BaAg2SiSe4 (I-42m, tetragonal) by HSEsol => theoretical minimum vertical gap between the valence and conduction bands 1.76 eV, density 5.70 g/cm^3, energy above the convex hull of competing phases -22 meV/atom [lab value: density = 5.631 g/cm³ (tetragonal, calculated from X-ray cell)]
scheelite LiYF4 by DFT-HSE06 => theoretical minimum vertical gap between the valence and conduction bands 10.42 eV [lab value: band gap = 10.0 eV (scheelite)]
SbI3Br2Cl6 (P-1, triclinic) by DFT-HSE06 => theoretical minimum vertical gap between the valence and conduction bands 2.17 eV
K2Mn4GeTe3 (Amm2, orthorhombic) by DFT-HSE06 => theoretical minimum vertical gap between the valence and conduction bands 1.51 eV
SnNH (P213, cubic) by DFT-HSE06 => theoretical minimum vertical gap between the valence and conduction bands 2.29 eV
Si2H5Cl3 (P21, monoclinic) by r²SCAN+D4 => theoretical minimum vertical gap between the valence and conduction bands 6.18 eV
CuInO(AsO4) (C2/c, monoclinic) by DFT-r2SCAN => theoretical minimum vertical gap between the valence and conduction bands 1.68 eV
RhSCl (P63mc, hexagonal) by DFT-HSE06 => theoretical minimum vertical gap between the valence and conduction bands 2.75 eV
rucklidgeite (PbBi2Te4) by r²SCAN+rVV10 => theoretical minimum vertical gap between the valence and conduction bands 0.97 eV
KSi3AsS5 (P1, triclinic) by DFT-HSE06 => theoretical minimum vertical gap between the valence and conduction bands 2.62 eV
Sr2Hf2Ta2O11 (P21/m, monoclinic) by DFT-HSE06 => theoretical minimum vertical gap between the valence and conduction bands 5.26 eV, bandgap calculated with spin–orbit coupling (SOC) 4.97 eV, density 8.27 g/cm^3, energy above the convex hull of competing phases 35 meV/atom
SrCu2SiTe4 (I-42m) by HSEsol => theoretical minimum vertical gap between the valence and conduction bands 0.83 eV, density 5.55 g/cm^3, energy above the convex hull of competing phases 76 meV/atom
Sr2HoOsO6 (I4/m) by DFT-r2SCAN (remark: 4f levels left out) => theoretical minimum vertical gap between the valence and conduction bands 1.26 eV
Tl2BiF5 (Cmcm, orthorhombic) by DFT-HSE06 => theoretical minimum vertical gap between the valence and conduction bands 4.53 eV
Rb2TiVF11 (I4mm, tetragonal), no spin by DFT-r2SCAN => theoretical minimum vertical gap between the valence and conduction bands 2.95 eV
BaLaF5 (C2/c) by DFT-HSE06 => theoretical minimum vertical gap between the valence and conduction bands 9.36 eV
LaAgOS (P4/nmm) by DFT-HSE06 => theoretical minimum vertical gap between the valence and conduction bands 2.38 eV
NbBr4 (Fdd2, orthorhombic) by DFT-HSE06 => theoretical minimum vertical gap between the valence and conduction bands 1.13 eV
Lu3CuSiS7 (P63, hexagonal) by r²SCANh => theoretical minimum vertical gap between the valence and conduction bands 3.09 eV, density 6.01 g/cm^3, energy above the convex hull of competing phases 20 meV/atom
Rb2AgAs7 (R3, rhombohedral) by HSEsol => theoretical minimum vertical gap between the valence and conduction bands 2.02 eV, density 4.17 g/cm^3
α-Hg3S2Cl2 (I213) by DFT-HSE06 => theoretical minimum vertical gap between the valence and conduction bands 3.15 eV [lab value: optical gap = 3.2 eV]
delafossite CuGaO2 (R-3m) by DFT-HSE06 => theoretical minimum vertical gap between the valence and conduction bands 3.80 eV, density 6.25 g/cm^3, energy above the convex hull of competing phases -20 meV/atom [lab value: density = 6.034 g/cm³ (X-ray); CuGaO2 (Pna21): band gap = 1.47 eV (powder, diffuse reflectance absorption edge)]
RbNaNiP2 (Cmcm) by DFT-HSE06 => theoretical minimum vertical gap between the valence and conduction bands 1.91 eV
Li7V2O2Br9 (C2/m, monoclinic) by r²SCAN+U+rVV10 => theoretical minimum vertical gap between the valence and conduction bands 1.31 eV